Q: What does HSE06 give for Zr$_6$MnSi$_2$ (zirconium manganese silicide) in P$\bar{6}$2m?
A: The density of states within about 0.4 eV of the Fermi level is 0.813 states/eV per atom.

Q: What does r2SCAN give for a neutral titanium monovacancy (4-fold site) in C1 Si1 Ti1 V1 in Pmm2 (32 atoms per supercell, pure elements as reference)?
A: The defect formation energy is 3.55 eV.

Q: What does TM give for lead at the scandium position in Sc$_3$GaO$_6$ (scandium gallium oxide) in R$\bar{3}$ (1 out of 12) (remark: doubtful: it includes the strain energy of another functional's geometry)?
A: The substitution energy is 7.51 eV.

Q: What does LMBJ give for CaAl2O4 in P21/m?
A: The hole mass (harmonic mean over directions) is 1.377 m_e.

In experiments on FeGeO3 (C2/c), a = 9.787, b = 9.132, c = 5.195 Å (powder, X-ray diffraction, on the paper's own axes).
Task: estimate the r2SCAN result for iron metagermanate clinopyroxene in C2/c.
Answer: lattice constant a 9.875 Å, lattice constant b 9.049 Å, lattice constant c 5.174 Å, density 5.179 g/cm³, mean distance to the nearest neighbour 1.810 Å and β of the conventional cell 101.8 °

Q: What does PBEsol give for L21 HoAu$_2$In(110) (9.8 Å thin film)?
A: The mean distance to the nearest neighbour is 2.949 Å, the distance between the film's outermost nuclei is 7.497 Å and the shortest distance between two atoms is 2.928 Å.

Task: estimate the optPBE-vdW result for Ti$_3$Zn$_3$N (titanium zinc nitride) in Fd$\bar{3}$m.
Answer: density of states within about 0.4 eV of the Fermi level 0.746 states/eV per atom

Task: estimate the BEEF-vdW result for antimony at the bismuth position (site 1 of 2) in Bi2 Ge1 Mn1 S6 in R3 (1 out of 6) (remark: not the ground state).
Answer: net spin moment of the cell 15 μB and largest spin moment on one atom 4.220 μB

Q: What does LAK give for Ca$_2$SnTe$_3$ (calcium tin telluride) in P$\bar{3}$m1 (remark: doubtful: it includes the strain energy of another functional's geometry)?
A: The energy of formation is -1.17 eV per atom.

Task: estimate the r2SCAN result for sulfur at the oxygen position (next to 2 Al and 1 Pt) in PtAlO$_4$ (platinum aluminum oxide) in I4$_1$md (1 out of 16).
Answer: density of states within about 0.4 eV of the Fermi level 0.418 states/eV per atom

Task: estimate the vdW-DF3-opt1 result for intermetallic MgScCu$_2$Ga$_2$(11$\bar{2}$0) in P$\bar{3}$m1 (10.6 Å thin film) (remark: doubtful: it includes the strain energy of another functional's geometry).
Answer: surface energy 1.53 J/m²

Q: What does MS0 give for Pt substituting for Cu in La2CoCuC in P4/mmm (1 in 6)?
A: The density of states within about 0.4 eV of the Fermi level is 0.541 states/eV per atom.